Simulation summary

## Al3 As1 N2 (#156)
revTPSS results
D(E) averaged from about 0.4 eV below to about 0.4 eV above E_F: 0.160 states/eV per atom

## ScZrW4 (F-43m), -2.25% biaxial strain in the (111) plane, other dimensions held
PET-OMAD-S (machine-learned potential) results
lowest q = 0 optical phonon frequency ν_opt (minus sign if imaginary): 138.1 1/cm

## Mn3 Pb2 Sc1 (#164)
PBEsol+SOC results
remark: not the ground state; doubtful: the cell and its end members may not have kept one structure
mixing energy relative to Sc2Pb and Mn2Pb in the P63/mmc structure: -86.95 meV per atom

## Ga2NSb (Pmc21), -2.4% uniaxial strain along [100]
r2SCAN results
lowest q = 0 optical phonon frequency ν_opt (minus sign if imaginary): 40.57 1/cm

## Heusler HfAu2In
r2SCAN results
mass per unit volume: 14.93 g cm⁻³
average nearest-neighbor distance: 2.917 Å
a-axis length: 6.737 Å
Hf-site bond length averaged over the 8 nearest neighbours: 2.917 Å
measured: a = 6.514 Å (Cu2AlMn type, major phase of a two-phase alloy; Heusler ordering not confirmed, X-ray powder diffraction)

## Pd1 Te1 (#160)
HSE06 results
calculated VBM–CBM gap: 0.00 eV
measured: Pd1 Te1 (P63/mmc): band gap 0 eV (a metal, no gap)

## Mg5CdPt4Au2 (I4/mmm)
r2SCAN+SOC results
ΔH_f: -0.69 eV/atom

## hexagonal TaSi2
HISS+SOC results
volume per atom: 14.2 Å3/atom
measured: volume 14.47 Å³/atom (diffraction)

## C1 Ge3 O8 (#5)
PBEsol results
effective mass of electrons: 0.66 mₑ

## Ir2 Pt1 Zr1 (#123)
BEEF-vdW results
D(E) averaged from about 0.2 eV below to about 0.2 eV above E_F: 0.520 states/eV per atom
⟨v_F⟩: 5.543 10⁵ m/s
orientationally averaged unscreened plasma frequency: 5.359 eV
ω_p (basal plane): 5.525 eV
unscreened plasma frequency along c: 5.010 eV
direction-averaged resistivity scaling figure of merit (ρ_0λ): 10.71 10⁻¹⁶ Ω m²

## ordered Na0.5K0.5In0.5Ga0.5F3 (#216)
r2SCAN results
one-third of the trace of the high-frequency dielectric tensor: 2.636
directionally averaged long-wavelength refractive index: 1.624
linear birefringence (e-ray index minus o-ray index): 0.000

## Br4 Cl2 Cs1 Li1 Sn1 (#5), -1% isotropic strain within the (001) plane
DD-RSH-CAM results
calculated direct band gap: 5.408 eV